First-principles data

modified-fluorite ruthenium oxide by PBEsol → Poisson's ratio (Voigt–Reuss–Hill average) 0.280, speed of sound (longitudinal, polycrystalline) 8.187 km s⁻¹, shear sound speed (polycrystalline) 4.529 km s⁻¹, Debye temperature from elastic constants 714.1 K; vs measured: RuO2 (P42/mnm): Debye temperature = 544 K (single crystal, calorimetric, T^3 term of specific heat down to 2 K)
vacancy-ordered double perovskite cesium hexachlorohafnate by PBE → Poisson's ratio (Voigt–Reuss–Hill average) 0.283, speed of sound (longitudinal, polycrystalline) 2.024 km s⁻¹, shear sound speed (polycrystalline) 1.114 km s⁻¹, Debye temperature from elastic constants 113.8 K
zinc-blende GaSb [F-43m] by r2SCAN → Poisson's ratio (Voigt–Reuss–Hill average) 0.247, theoretical Vickers hardness (Hv, empirical model) 4.811 GPa, speed of sound (longitudinal, polycrystalline) 4.150 km s⁻¹, shear sound speed (polycrystalline) 2.405 km s⁻¹, Debye temperature from elastic constants 259.1 K; vs measured: Poisson's ratio = 0.248 (isotropic average of measured elastic constants), hardness = 450 kgf/mm² (zincblende), longitudinal speed of sound = 4.3 km/s, transverse speed of sound = 2.52 km/s, Debye temperature = 270 K (ZnS type)
cubic perovskite SnTiO3 by PBE+U → Poisson's ratio (Voigt–Reuss–Hill average) 0.283, speed of sound (longitudinal, polycrystalline) 7.094 km s⁻¹, shear sound speed (polycrystalline) 3.901 km s⁻¹, Debye temperature from elastic constants 558.2 K
half-Heusler LiAlGe by LDA → Poisson's ratio (Voigt–Reuss–Hill average) 0.167, speed of sound (longitudinal, polycrystalline) 6.312 km s⁻¹, shear sound speed (polycrystalline) 3.990 km s⁻¹, Debye temperature from elastic constants 505.4 K
AlP [Pa-3] by PBEsol → Poisson's ratio (Voigt–Reuss–Hill average) 0.257, theoretical Vickers hardness (Hv, empirical model) 7.498 GPa, speed of sound (longitudinal, polycrystalline) 7.668 km s⁻¹, shear sound speed (polycrystalline) 4.386 km s⁻¹, Debye temperature from elastic constants 547.2 K; vs measured: AlP (F-43m): Debye temperature = 687 K (300 K); AlP (zincblende, F-43m): Knoop hardness = 500 kgf/mm² (300 K)
cubic Laves phase CaPt2 by PBE → Poisson's ratio (Voigt–Reuss–Hill average) 0.308, speed of sound (longitudinal, polycrystalline) 4.126 km s⁻¹, shear sound speed (polycrystalline) 2.172 km s⁻¹, Debye temperature from elastic constants 270.5 K
YPt2 [Fd-3m] by PBEsol → Poisson's ratio (Voigt–Reuss–Hill average) 0.295, speed of sound (longitudinal, polycrystalline) 4.553 km s⁻¹, shear sound speed (polycrystalline) 2.454 km s⁻¹, Debye temperature from elastic constants 310.0 K